Simulation summary

orthorhombic LaYIrGa [Amm2, No. 38], (010) surface, 6.2 Å film by BLYP → calculated bandgap energy 0.00 eV
tetragonal Ca2CuO2Cl2 [I4/mmm, No. 139], (100) surface, 5.7 Å film by HSEsol → calculated bandgap energy 0.00 eV [experiment: bulk Ca2CuO2Cl2 (I4/mmm): band gap = 2.0 eV (single crystal, 77 K, scanning tunnelling spectroscopy)]
trigonal ordered Rb0.5K0.5AgTe [P-3m1, No. 164], (11-20) surface, 9.5 Å film by HSE → calculated bandgap energy 2.31 eV
Co2Pt2NiAl, (110) surface slab, about 8 Å thick by HSE → calculated bandgap energy 0.00 eV
monoclinic Ti7Nb3 [C2/m, No. 12] by GGA-PBEsol → calculated bandgap energy 0.00 eV [experiment: Ti7Nb3 (phase not stated): band gap = 0 eV (a metal, no gap)]
InAu2SbBi2, (11-20) surface slab, about 9 Å thick (on the ordered crystal's own axes) by optB86b-vdW → calculated bandgap energy 0.00 eV
monoclinic Pd7Al3 [C2/m, No. 12], (110) surface, 11.6 Å film by r²SCAN → calculated bandgap energy 0.00 eV
trigonal AsSCl [P3m1, No. 156] by DD-r²SCANH → calculated bandgap energy 2.10 eV
monoclinic Pb3SSeTe [C2/m, No. 12], (100) surface, 13.0 Å film by HISS → calculated bandgap energy 1.26 eV
orthorhombic Sr2PbGe2 [Cmmm, No. 65], (100) surface, 4.0 Å film by HSE → calculated bandgap energy 0.00 eV
KLiS, (100) surface slab, about 13 Å thick, with Cs for the outermost K by HSE → calculated bandgap energy 3.05 eV
orthorhombic NbRu4CuAl4 [Amm2, No. 38] by HSE → calculated bandgap energy 0.00 eV
monoclinic PdN2O6 [P21/c, No. 14] by HSE → calculated bandgap energy 3.54 eV
BaPt [P63/mmc], (11-20) surface, 10.0 Å film by GGA-PBEsol → calculated bandgap energy 0.00 eV
monoclinic V4Cr3 [Cm, No. 8], (010) surface, 7.2 Å film by HSE → calculated bandgap energy 0.00 eV
hexagonal NiSe [P63/m, No. 176] by r²SCAN+rVV10 → calculated bandgap energy 0.00 eV
orthorhombic Cr9Co2Ir [Immm, No. 71] by PBEsol+DMFT → calculated bandgap energy 0.00 eV
orthorhombic ordered MnSi1.5Ge0.5 [Amm2, No. 38] by HSE12s → calculated bandgap energy 0.00 eV
monoclinic InGaAl4Sb6 [Cm, No. 8] by HSE → calculated bandgap energy 1.24 eV
trigonal ZrP2O6F2 [P-3m1, No. 164], two-dimensional crystal, 1 layer by rev-vdW-DF2 → calculated bandgap energy 4.29 eV
tetragonal PtCd4 [I4/m, No. 87] by GGA-PBEsol → calculated bandgap energy 0.00 eV
Au2SiTe4, (101) surface slab, about 10 Å thick (on the ordered crystal's own axes), with Se for the outermost Te by HSE → calculated bandgap energy 0.00 eV
tetragonal CuIn [P4/mmm, No. 123] by HSE → calculated bandgap energy 0.00 eV
hexagonal Ca2HfIr3 [P63/mmc, No. 194], (10-10) surface, 4.9 Å film by GGA-PBEsol → calculated bandgap energy 0.00 eV
CaPtPdGa2 [P4/nmm], (100) surface, 4.1 Å film by v2-sregTM → calculated bandgap energy 0.00 eV
rhombohedral LuH2Br [R-3m, No. 166], two-dimensional crystal, 1 layer by rev-vdW-DF2 → calculated bandgap energy 1.55 eV
monoclinic ordered In0.5Ga0.5S0.5Se0.5 [P2/m, No. 10], (100) surface, 9.4 Å film by GGA-PBEsol → calculated bandgap energy 0.00 eV
L21 HoCu2In by GGA-PBEsol → calculated bandgap energy 0.00 eV
NbTe2 [P-6m2], sheet, 2 layers by rVV10 → calculated bandgap energy 0.00 eV [experiment: bulk NbTe2 (C2/m): band gap = 0 eV (a metal, no gap)]
rhombohedral AcCuF6 [R-3m, No. 166], (11-20) surface, 7.1 Å film by r²SCAN → calculated bandgap energy 1.79 eV
tetragonal BaCa2Au2 [I4/mmm, No. 139], (100) surface, 9.6 Å film by r²SCAN+SOC → calculated bandgap energy 0.00 eV
rhombohedral PtNiO2 [R-3m, No. 166], (11-20) surface, 7.1 Å film by HSE (remark: not the ground state) → calculated bandgap energy 0.00 eV